Simulation summary

We ran PET-OMAD-S (machine-learned potential) on N6 Nb5 V1 in P-6m2 (under biaxial strain of +2% in the (11-20) plane) and found that its volume is 10.4 Å³/atom.
When Br3 Li6 N1 in Fm-3m is calculated with PBE+D4, the volume is 17.6 Å³/atom. Experimentally, Br3 Li6 N1 (Fm-3m) has a volume of 17.59 Å³/atom (diffraction).
When Li1 Sb2 in Cmcm is calculated with PET-OMat-S (machine-learned potential), the volume is 24.7 Å³/atom.
We ran GFN1-xTB (tight binding) on ordered Sn0.25Si0.75 in Pmn21 and found that its volume is 24.2 Å³/atom.
We ran PBE on Cd1 O3 Sn1 Zn1 in Pmm2 and found that its volume is 17.7 Å³/atom.
We ran PBEsol on Mg5ZnO6 in P-3m1 and found that its volume is 9.4 Å³/atom.
When Al3 Ga1 Mg2 O8 in C2/m (under biaxial strain of -0.8% in the (100) plane) is calculated with PBE, the volume is 9.7 Å³/atom.
We ran PBEsol on fluorite-type cobalt disilicide in Fm-3m and found that its volume is 12.5 Å³/atom. Measurements on CoSi2 (Fm-3m) find a volume of 12.87 Å³/atom (diffraction).
We ran MS2 on Al1 As1 Ga2 Sb2 in Imm2 and found that its volume is 26.5 Å³/atom.
We ran PET-OMat-S (machine-learned potential) on ordered In0.8Al0.2P in R3m (under biaxial strain of -1% in the (0001) plane) and found that its volume is 24.9 Å³/atom.
We ran PBE on Al2 Ga1 Lu1 O6 in Cm and found that its volume is 11.6 Å³/atom.
When Al2 N4 Sc1 Y1 in R-3m is calculated with PBEsol, the volume is 10.5 Å³/atom.
When Hf1 N4 Ti2 Zr1 in Pmm2 is calculated with PBEsol, the volume is 10.5 Å³/atom.
We ran PBEsol on ordered GaAs0.5Sb0.5 in R3m and found that its volume is 25.6 Å³/atom.
We ran r2SCAN on TiPtSi in Pnma and found that its volume is 14.7 Å³/atom.
We ran PBE on ordered Cs0.75Rb0.25Cl in Cmmm (under biaxial strain of -1% in the (001) plane) and found that its volume is 35.3 Å³/atom.
When 8H-carborundum (ε_[1-100] = -1%, uniaxial) is calculated with PET-OMAD-S (machine-learned potential), the volume is 10.3 Å³/atom. As measured, unstrained SiC (8-layer polytype, P63mc) has a volume of 10.34 Å³/atom (diffraction).
We ran PBE+D3 on C1 Se1 Sn1 Zn1 in I212121 (ε_[010] = -1.5%, uniaxial) and found that its volume is 19.7 Å³/atom.
When Li3 P1 S3 Se1 in Amm2 is calculated with MACE-MPA-0+D3(BJ) (machine-learned potential), the volume is 19.2 Å³/atom.
We ran r2SCAN on ordered Ge0.875Si0.125 in Cmm2 (under biaxial strain of +1% in the (001) plane) and found that its volume is 22.8 Å³/atom.
We ran PBEsol on ordered Sn3.5Ge1.5C2 in R3m (at a pressure of 3 GPa) and found that its volume is 19.7 Å³/atom.
When Mg1 O6 Sr2 Te1 in P4/mmm (at a pressure of 4 GPa) is calculated with r2SCAN, the volume is 12.5 Å³/atom.
When As1 P2 in P21/m is calculated with PBE+D3(BJ), the volume is 17.4 Å³/atom.
We ran PBE on Hg2Cd in I4/mmm and found that its volume is 25.8 Å³/atom.